First-principles data

Crystal & Symmetry & Case & Method & Remark & Result & lab value \\
\hline
BaSrF$_{2}$Cl$_{2}$ & Imma & [010] axis strained by +1%, remaining dimensions unchanged & PET-MAD-S 1.6 (machine-learned potential) & - & energy difference ΔE with respect to the unstrained lattice 0.522 meV per atom; σ (uniaxial, tension positive) 0.756 GPa & - \\
vanadium gallium telluride (V$_{4}$GaTe$_{8}$) & F$\bar{4}$3m & - & DFT (r2SCAN) & - & average volume per atom 27 Å3/atom & - \\
alpha-quartz silicon dioxide & P3$_{2}$21 & - & Tersoff (force field) & - & energy relative to the Ima2 phase -5.32 meV per atom & - \\
MnFeNi2 & Pmmm & +2% biaxial strain in the (100) plane & DFT (PBE) & - & longest Mn–neighbour distance in the first coordination sphere 2.681 Å; strain component in the direction normal to (100) -1.355 % & - \\
calcium indium silicide (CaIn$_{2}$Si$_{2}$) & P4mm & biaxially strained by +2% in the (001) plane & revTPSS & doubtful & density of electronic states g(E) within roughly 0.2 eV on either side of the Fermi level 0.176 states/eV per atom & - \\
MoPtSi & F-43m & - & DFT (PBE) & - & lowest ω$_{opt}$(Γ) (< 0 if imaginary) 210.3 cm^-1 & - \\
hafnium tungsten oxide (HfWO$_{5}$) & I4mm & at a pressure of 2.5 GPa & DFT (PBE) & - & relative volume change -1.939 % & - \\
WMoAl10 & P312 & +0.75% uniaxial strain along [1-100] & DFT (LDA) & - & average volume per atom 15 Å3/atom & - \\
TiO2(B) & C2/m & +2.4% uniaxial strain along [010] & GFN1-xTB (tight binding) & doubtful & electron effective mass 2.61 m_e & unstrained TiO2 (anatase, I41/amd): electron mass = 1 m_e (smallest effective mass, slightly oxygen-deficient) \\
tin platinum selenide (Sn$_{2}$PtSe$_{6}$) & P$\bar{3}$m1 & with the lattice vectors of Sn$_{2}$PtS$_{6}$ & DFT (PBE) & - & calculated bandgap energy 0.0 eV & - \\
FeMn$_{2}$CGa & P4/mmm & - & DFT (PBE) & doubtful & net spin moment 0.8 μB per atom & - \\
zinc-blende cuprous chloride & F$\bar{4}$3m & biaxially strained by -1.5% in the (110) plane & CHGNet 0.3.0+D3(BJ) (machine-learned potential) & - & average volume per atom 19 Å3/atom & unstrained CuCl (F-43m): volume = 19.90 Å³/atom (diffraction) \\
Cu$_{2}$Ag$_{5}$In$_{3}$ intermetallic & Pm & - & DFT (LDA) & - & density of electronic states g(E) within roughly 0.2 eV on either side of the Fermi level 0.329 states/eV per atom & - \\
MnP-type nickel monosilicide & - & biaxially strained by +2.4% in the (001) plane & DFT (LDA) & - & density of electronic states g(E) within roughly 0.2 eV on either side of the Fermi level 0.237 states/eV per atom; energy difference ΔE with respect to the unstrained lattice 12.32 meV per atom; mean in-plane normal stress in the tension-positive convention 6.833 GPa & - \\
W$_{2}$CoNi intermetallic & Pmmm & - & DFT (PBEsol) & - & density of electronic states g(E) within roughly 0.2 eV on either side of the Fermi level 0.706 states/eV per atom; average band velocity magnitude at E$_{F}$ 3.776 10⁵ m/s & - \\
WMoSe4 & P-3m1 & +3% biaxial strain in the (0001) plane & rev-vdW-DF2 & - & a 3.402 Å; lattice constant c 25.76 Å; crystallographic density D$_{x}$ 7.664 g/cm3; ⟨d$_{NN}$⟩ 2.564 Å; shortest Se nearest-neighbour distance 2.561 Å; longest Se–neighbour distance in the first coordination sphere 2.566 Å & - \\
SiGe & R$\bar{3}$m & biaxially strained by +1.5% in the (0001) plane & GW (G0W0 from PBE) & - & calculated bandgap energy 0.8 eV & Si0.5Ge0.5 (alloy, amorphous): optical gap = 1.45 eV (film, hydrogenated a-Si,Ge:H, about 50 at.% Ge, glow discharge, Tauc plot) \\
ZrSnSe3Te & - & sheet, +1.5% biaxial strain in its plane & DFT (PBEsol) & - & ⟨d$_{NN}$⟩ 2.700 Å; geometric thickness (center to center of the outermost atoms) 3.435 Å; shortest Sn nearest-neighbour distance 2.729 Å; longest Sn–neighbour distance in the first coordination sphere 2.998 Å & - \\
Mn2FeNi & P4mm & +3% uniaxial strain along [100] & DFT (PBEsol) & doubtful & lattice constant c 6.905 Å; crystallographic density D$_{x}$ 8.708 g/cm3; ⟨d$_{NN}$⟩ 2.447 Å; shortest Fe nearest-neighbour distance 2.447 Å; longest Fe–neighbour distance in the first coordination sphere 2.522 Å; average Poisson strain -0.543 % & - \\
Ga$_{6}$AsSb$_{5}$ & Cm & [001]–[010] shear strain: +1.5% & DFT (LDA) & - & energy difference ΔE with respect to the unstrained lattice 0.440 meV per atom; shear stress 0.363 GPa & - \\
Cd1 Cl4 Mg1 & - & 2D sheet, under an in-plane biaxial strain of +3.2% & DFT (PBE) & - & ⟨d$_{NN}$⟩ 2.589 Å; geometric thickness (center to center of the outermost atoms) 2.731 Å; shortest Cl nearest-neighbour distance 2.562 Å; longest Cl–neighbour distance in the first coordination sphere 2.705 Å & - \\
Nb$_{6}$InPb intermetallic & Pm$\bar{3}$ & biaxially strained by +3% in the (001) plane & PET-OMAD-S (machine-learned potential) & - & average volume per atom 19 Å3/atom & - \\
Cd$_{2}$HgS$_{2}$Se & Imm2 & - & HSE06@PBE & - & calculated bandgap energy 1.1 eV & - \\
cubic SbK$_{3}$ & Fm$\bar{3}$m & - & PBE+D3(BJ) & - & calculated minimum direct band gap 0.962 eV & band gap = 1.4 eV (cubic, p-type photocathode) \\